Simulation summary

## hexagonal Sc₂AlP₃ (scandium aluminum phosphide) in P6̄m2, #187
PET-OMat-S (machine-learned potential) results
formation energy per atom: -0.97 eV per atom

## CaO2 in I4/mmm
DFT-r2SCAN results
electron effective mass m*: 1.31 m₀

## PdPtSbAs in P3m1
PET-MAD-S 1.6 (machine-learned potential) results
second-order elastic constant C44: 14.54 GPa
νH: 0.401
polycrystalline longitudinal elastic wave velocity vl: 3.631 km/s
speed of sound (shear waves, polycrystal): 1.477 km/s
Debye temperature ΘD from the average sound velocity: 185.6 K

## monoclinic GaB₅N₄P₂ in Cm, #8, at 2 GPa
DFT-r2SCAN results
computed Eg: 0.93 eV

## tetragonal ordered Hf₀.₅Zr₀.₅O₂ in P4̄m2, #115, +1.6% biaxial strain in the (110) plane, other dimensions held
DFT-PBEsol results
lowest zone-centre optic mode frequency (negative when imaginary): 51.24 cm-1
orientationally averaged electronic relative permittivity εr,∞: 5.332

## RbCaBr3 in Pm-3m
PBE+D3(BJ) results
formation energy per atom: -2.18 eV per atom

## trigonal ordered Sn₀.₇₅Si₀.₂₅ in P3m1, #156
DFT-PBE results
lattice constant a: 4.475 Å
c lattice constant: 22.20 Å
ρ_calc: 4.971 g/cm³
nearest-neighbor distance averaged over all atoms: 2.707 Å
shortest Si nearest-neighbour distance: 2.636 Å
first-shell Si bond distance (max.): 2.706 Å

## rhombohedral CuIrNiAl intermetallic in R3m, #160
optB88-vdW results
volume per atom: 12.9 A^3/atom

## hexagonal Al₂SbCl in P6̄m2, #187
DFT (LDA) results
volume per atom: 22.9 A^3/atom

## sphalerite-type CdTe, +3% biaxial strain in the (111) plane, other dimensions held
DFT-PBE results
lowest zone-centre optic mode frequency (negative when imaginary): 115.2 cm-1

## hexagonal Sn₃Zr₃P₅N₃ in P6̄, #174
RPBE results
remark: doubtful: the gap is so narrow that the bands may be crossed or inverted
computed lowest direct bandgap: 0.490 eV

## Sb2SSeTe, sheet, +3% biaxial strain in its plane
MACE-MPA-0 (machine-learned potential) results
remark: without LO-TO splitting
ω_max(Γ): 205 cm-1

## PTeSbSe₂, 2D form, on the lattice of PTeAsSe2
DFT-PBE results
nearest-neighbor distance averaged over all atoms: 2.573 Å
geometric thickness (center to center of the outermost atoms): 5.992 Å
mean first-shell distance at the Sb site: 2.850 Å

## cubic AlN (aluminum nitride) in F4̄3m, #216
optB88-vdW results
computed lowest direct bandgap: 4.443 eV
measured: AlN (F-43m): smallest direct gap = 5.93 eV (film, spectroscopic ellipsometry)

## monoclinic TaNb₅As₃P₃ in Cm, #8
RPBE results
density of electronic states g(E) within roughly 0.4 eV on either side of the Fermi level: 0.281 states/eV per atom

## MnAg in R-3m
DFT-r2SCAN results
remark: not the ground state; doubtful: it includes the strain energy of another functional's geometry
formation energy per atom: 0.16 eV per atom